Within MACE-MPA-0 (machine-learned potential), Sr$_3$GeSe (space group No. 156) is found to have a volume of 36.0 Å³/atom.

Within DFT-PBEsol, LuGaAl$_2$O$_6$ (space group No. 8) is found to have a density of 6.049 g/cm³, a mean distance to the nearest neighbour of 1.849 Å, a lattice constant a of 13.37 Å, a lattice constant b of 2.997 Å, a lattice constant c of 5.670 Å and a β of the conventional cell of 107.5 °.

rutile SnO2 (space group P42/mnm) (-2% biaxial strain in the (001) plane) was studied in DFT-PBE (remark: without LO-TO splitting), where its highest zone-center phonon frequency equals 740 cm-1. In experiments on unstrained SnO2 (rutile, P42/mnm), the highest zone-centre phonon is 776 cm⁻¹ (B2g Raman).

Within DFT-PBEsol, BaAl2TiO6 (space group R32) is found to have a formation energy of -2.78 eV/atom.

Within rSCAN, VAl3O6 (space group R3) (remark: doubtful: it includes the strain energy of another functional's geometry) is found to have a formation energy of -3.17 eV/atom.

Within rev-vdW-DF2, Al$_3$B$_5$N$_8$ (space group No. 5) (+3% equibiaxial strain in (100), other strain components zero) (remark: doubtful) is found to have an energy relative to the unstrained cell of 34.36 meV/atom.

Within DFT-PBEsol, β-cobalt aluminide (P = 3 GPa) is found to have a lattice constant a of 2.808 Å, a density of 6.440 g/cm³, a mean distance to the nearest neighbour of 2.432 Å, a shortest distance from Al to its first shell of neighbours of 2.432 Å, a longest distance from Al to its first shell of neighbours of 2.432 Å and a change in volume of -1.487 %. When CoAl (B2, Pm-3m) at ambient pressure is measured, the density is 6.14 g/cm³ (from lattice parameters). When CoAl (CsCl type, Pm-3m) at ambient pressure is measured, a = 2.855 Å.

Within GFN1-xTB (tight binding), SiC$_4$ (space group No. 160) ((0001) biaxial strain, ε = -1%) is found to have a volume of 7.5 Å³/atom.

Within MS2, Mn3FeSb4 (space group P2/m) is found to have a net magnetic moment of 1.50 μB/atom.

Within DFT-PBE, Co2FeAl (space group Fm-3m) is found to have a net magnetic moment of 1.25 μB/atom. Measurements on Co2FeAl (Fm-3m) find a saturation moment per atom of 1.38 μB (at 4.2 or 5 K).

Within DFT-PBEsol, FePt3 (space group P4/mmm) (+1.5% biaxial strain in the (001) plane, other dimensions held) is found to have a density of states within about 0.4 eV of the Fermi level of 0.968 states/eV per atom, a largest spin moment on one atom of 3.273 μB, an energy relative to the unstrained cell of 10.72 meV/atom and a mean in-plane stress, positive in tension of 7.748 GPa. Measurements on unstrained FePt3 (Pm-3m) find an ordered moment of 3.3 μB (for Fe, neutron diffraction).

GaAl$_4$As$_5$ (space group No. 8) was studied in GFN1-xTB (tight binding), where its bulk modulus equals 65 GPa.

Within DFT-PBE, Nb2C (space group Pnma) (+0.8% uniaxial strain along [010]) is found to have a density of states within about 0.4 eV of the Fermi level of 0.459 states/eV per atom.

A two-dimensional structure of WCrO$_6$ was studied in DFT-PBEsol (remark: doubtful), where its ionization energy equals 7.82 eV.

La2YAl3O9 (space group Cmmm) (+3.6% biaxial strain in the (001) plane) was studied in DFT-PBE, where its lattice constant a equals 5.540 Å, its lattice constant b equals 16.60 Å, its lattice constant c equals 3.687 Å, its density equals 5.793 g/cm³, its mean distance to the nearest neighbour equals 2.057 Å and its shortest distance from La to its first shell of neighbours equals 2.698 Å.

ReSSe (space group No. 160) was studied in PBE+D3(BJ), where its bulk modulus equals 56 GPa.